orthorhombic Zr₃Ta₃Sb₂ (Pmm2) was studied in WC (remark: doubtful: it includes the strain energy of another functional's geometry), where its formation energy from the elements equals -0.21 eV/atom.
orthorhombic ordered Sn₂.₂₅Ge₀.₇₅O₄ (C222) was studied in SCAN, where its electron band mass equals 0.49 m0.
rutile TiO₂ ((001) biaxial strain, ε_∥ = +1%, ε_⊥ = 0) was studied in hybrid DFT (HSE06), where its theoretical minimum direct band gap equals 3.373 eV. Experiment gives unstrained TiO2 (rutile, P42/mnm) a smallest direct gap of 3.2 eV.
Within DFT-PBE, orthorhombic SnTi₂Ba₃O₉ (Pmm2) (+1.6% [100] uniaxial strain) is found to have a lattice parameter a of 4.142 angstrom, a unit cell dimension b of 12.11 angstrom, a c-axis length of 4.177 angstrom, a density of 6.106 g/cm^3, a mean NN distance of 2.139 angstrom and a shortest Sn–X distance (X in the first shell) of 2.071 angstrom.
Within DFT (LDA), tetragonal Al₆CuAg (P4/mmm) (+1.6% equibiaxial strain in (001)) is found to have a strain perpendicular to the (001) plane of -1.234 %.
Within vdW-DF, orthorhombic TiHfMgO₅ (Amm2) (-2.4% [001] uniaxial strain) is found to have a theoretical minimum direct band gap of 3.277 eV.
Within DFT-PBE, trigonal ordered In₀.₅Ga₀.₅N (P3m1) is found to have a theoretical band gap E_g of 0.21 eV. In the lab, In0.5Ga0.5N (alloy, wurtzite, P63mc) shows a band gap of 1.75 eV (film, 295 K, optical absorption).
Within DFT-PBEsol, monoclinic In₃BN₄ (Pm) is found to have a formation energy from the elements of -0.02 eV/atom.
Within DFT-PBEsol, ScAl3O6 (R3) (-0.5% biaxial strain in the (0001) plane) is found to have an electron band mass of 2.45 m0.
monoclinic CSi₃ (C2/m) was studied in DFT (r2SCAN), where its density equals 2.704 g/cm^3, its mean NN distance equals 1.958 angstrom, its lattice parameter a equals 11.41 angstrom, its unit cell dimension b equals 3.420 angstrom, its c-axis length equals 6.143 angstrom and its angle between the a and c axes of the conventional cell equals 99.33 degrees.
Within DFT (LDA), InPbS (R-3m) is found to have a mean atomic volume of 27.1 A^3/atom.
FeCoNi2 (Pmm2) was studied in vdW-DF, where its formation energy from the elements equals -0.07 eV/atom.